Q: What does LDA give for silicon on the germanium site (Si_Ge) in Co₇Sc₄Ge₆ in Im-3m (16.7% Si doping)?
A: The cell parameter a is 7.640 Å, the ⟨d⟩ from the doped site to its 5 NNs is 2.328 Å and the relative change in volume per atom is -0.805 %.

Q: What does PBEsol give for a (10-10)-oriented film of GaTi₂ (≈8-Å-thick layer)?
A: The cell parameter a is 4.475 Å, the unit-cell edge length b is 5.387 Å, the avg. NN distance rNN is 2.571 Å and the thickness between the outermost atoms is 6.458 Å.

In the lab, Zn2SrP2 (P-3m1) shows a = 4.1 Å (powder, Guinier X-ray diffraction).
Task: estimate the r2SCAN result for Zn₂SrP₂ in P-3m1.
Answer: cell parameter a 4.082 Å and c-axis lattice parameter 7.107 Å

Task: estimate the PBEsol result for aluminum on the silicon site (Al_Si) in CoNb₄Si in P4/mcc (1/4 substitution).
Answer: cell parameter a 6.152 Å, c-axis lattice parameter 4.974 Å, ⟨d⟩ from the doped site to its 10 NNs 2.671 Å and relative change in volume per atom 0.849 %